{"compound": "AlAs3Sb2", "space_group": "P3m1, #156", "method": "PET-OMat-S (machine-learned potential)", "enthalpy of formation [eV/atom]": -0.01}
{"compound": "Ta3Nb4N7", "space_group": "C2/m", "system": "at 1.5 GPa", "method": "PBEsol", "lattice constant a [Å]": 13.37, "b-axis lattice constant [Å]": 3.087, "c-axis length [Å]": 7.663, "crystal density [g/cm3]": 11.47, "average nearest-neighbor distance ⟨dNN⟩ [Å]": 2.161, "shortest center-to-vertex distance in the Ta coordination polyhedron [Å]": 2.146}
{"compound": "AlInN2", "space_group": "P3m1, #156", "system": "(0001)-plane biaxial strain: -1%", "method": "PBEsol", "remark": "without LO-TO splitting", "highest-frequency Γ mode without LO–TO splitting [cm-1]": 717}
{"compound": "TlKPb2I6", "space_group": "P4/mmm", "method": "MACE-MPA-0 (machine-learned potential)", "remark": "without LO-TO splitting", "highest-frequency Γ mode without LO–TO splitting [cm-1]": 127}
{"compound": "full-Heusler MnNi2Sb", "method": "PBE+D2", "electronic density of states near the Fermi level (within about 0.4 eV) [states/eV per atom]": 0.539, "spin polarisation in the vicinity of the Fermi level [%]": -10.39, "highest spin moment of any atom [Bohr magnetons]": 3.371}
{"compound": "2H-CSi", "system": "(10-10)-plane biaxial strain: +2.4%", "method": "PET-MAD-S 1.6 (machine-learned potential)", "energy difference ΔE with respect to the unstrained lattice [meV/atom]": 18.12, "average in-plane stress (tensile positive) [GPa]": 11.38}
{"compound": "AgAl2SbSn2", "space_group": "P-6m2, #187", "system": "P = 6 GPa", "method": "LAK", "remark": "doubtful", "electronic density of states near the Fermi level (within about 0.2 eV) [states/eV per atom]": 0.337}
{"compound": "GaSn3", "space_group": "Fm-3m, #225", "system": "keeping the GaPb3 lattice", "method": "r2SCAN", "remark": "doubtful", "electronic density of states near the Fermi level (within about 0.2 eV) [states/eV per atom]": 0.682, "average electron speed at the Fermi level [10⁵ m/s]": 9.097}
{"compound": "AsCrILi", "space_group": "P3m1, #156", "method": "MACE-MPA-0 (machine-learned potential)", "remark": "without LO-TO splitting", "highest-frequency Γ mode without LO–TO splitting [cm-1]": 272}
{"compound": "AlAsGa4PSb3", "space_group": "Cm, #8", "system": "uniaxially strained by -1.5% along [001]", "method": "PBE+D4", "remark": "doubtful: it includes the strain energy of another functional's geometry", "energy difference ΔE with respect to the unstrained lattice [meV/atom]": -0.846}
{"compound": "Ir3Al4", "space_group": "C2/m", "system": "on the lattice of Ni3Al4", "method": "r2SCAN", "electronic density of states near the Fermi level (within about 0.2 eV) [states/eV per atom]": 0.358}
{"compound": "CsRbPb2Sn2O7", "space_group": "P3", "system": "+3% uniaxial strain along [1-100]", "method": "PBEsol", "remark": "doubtful: the cells may differ in a second way, such as a distortion that only some of them made, so their differences needn't come from the stated change", "calculated band gap [eV]": 2.67}
{"compound": "F6LuSc", "space_group": "P-3m1, #164", "method": "PBE", "remark": "doubtful", "effective mass of electrons [m0]": 7.37}
{"compound": "C2SiTi3 MAX phase", "observed": "a = 3.07, c = 17.67 Å, density 4.5 g/cm³ (polycrystal, 298 K)", "method": "PBE", "lattice constant a [Å]": 3.074, "c-axis length [Å]": 17.74, "crystal density [g/cm3]": 4.477, "average nearest-neighbor distance ⟨dNN⟩ [Å]": 2.211, "shortest center-to-vertex distance in the Si coordination polyhedron [Å]": 2.706, "longest Si–X distance (X = first-shell neighbor) [Å]": 2.706}
{"compound": "AlGaInN3", "space_group": "Cm, #8", "method": "PBEsol", "cell volume per atom [Å3/atom]": 12.3}
{"compound": "Sn3SeTe2", "space_group": "P-3m1", "system": "at 8 GPa", "method": "PBE", "calculated band gap [eV]": 0.00}
{"compound": "C2Ge4Si3Sn3", "space_group": "Pmm2, #25", "system": "(100)-plane biaxial strain: +1%", "method": "r2SCAN", "calculated band gap [eV]": 0.00}
{"compound": "ilmenite-type MgO3Si", "observed": "volume 8.75 Å³/atom (diffraction)", "method": "PET-OMat-S (machine-learned potential)", "cell volume per atom [Å3/atom]": 9.1}
{"compound": "hcp Au", "space_group": "P6_3/mmc, #194", "method": "PBEsol+SOC", "remark": "doubtful", "electronic density of states near the Fermi level (within about 0.2 eV) [states/eV per atom]": 0.342}
{"compound": "Bi2GaIn", "space_group": "P3m1, #156", "method": "PET-OMat-S (machine-learned potential)", "cell volume per atom [Å3/atom]": 37.2}
{"compound": "AgF2Na", "space_group": "P4/mmm, #123", "method": "PBEsol", "remark": "doubtful: the gap is so narrow that the bands may be inverted", "direction-averaged hole mass mh (harmonic mean) [m0]": 1.248}
{"compound": "Se2Zr", "space_group": "P4_2/nmc, #137", "observed": "Se2Zr (P-3m1): band gap 1.12 eV (single crystal, optical absorption)", "method": "PBE+D3(BJ)", "calculated band gap [eV]": 0.44}
{"compound": "RuIrGeSi", "space_group": "P4mm", "system": "-0.5% biaxial strain in the (001) plane", "method": "PBEsol", "lowest optical phonon frequency at Γ (imaginary shown as negative) [cm-1]": 50.33}
{"compound": "CeO6SnSr2", "space_group": "P4/mmm, #123", "system": "P = 9 GPa", "method": "PBEsol", "lattice constant a [Å]": 5.851, "c-axis length [Å]": 4.161, "crystal density [g/cm3]": 6.179, "average nearest-neighbor distance ⟨dNN⟩ [Å]": 2.204, "shortest center-to-vertex distance in the Sn coordination polyhedron [Å]": 1.989, "longest Sn–X distance (X = first-shell neighbor) [Å]": 2.081}
{"compound": "PbSc2Te4", "space_group": "Pnma, #62", "method": "r2SCAN", "effective mass of electrons [m0]": 0.51}
{"compound": "C8GeSn", "space_group": "R3m, #160", "method": "rev-vdW-DF2", "cell volume per atom [Å3/atom]": 8.9}
{"compound": "HfO8Si2Sn", "space_group": "Pm, #6", "system": "(001)-plane biaxial strain: +1%", "method": "HSE06@PBE", "calculated minimum direct energy gap [eV]": 4.260}
{"compound": "CoNiSi4", "space_group": "R-3m, #166", "system": "uniaxially strained by +1.5% along [0001]", "method": "GFN1-xTB (tight binding)", "cell volume per atom [Å3/atom]": 14.3}
{"compound": "Al2O6ScY", "space_group": "R3, #146", "method": "PBE", "calculated band gap [eV]": 4.78}
{"compound": "C2CaCdO6", "space_group": "R-3, #148", "method": "PBEsol", "remark": "without LO-TO splitting", "highest-frequency Γ mode without LO–TO splitting [cm-1]": 1409}
{"compound": "HgPbSTe", "space_group": "R3m", "method": "PBEsol", "enthalpy of formation [eV/atom]": -0.22}
{"compound": "AlAsIn2N4", "space_group": "Pm, #6", "method": "LDA", "remark": "doubtful: the gap is so narrow that the bands may be inverted", "effective mass of electrons [m0]": 0.34}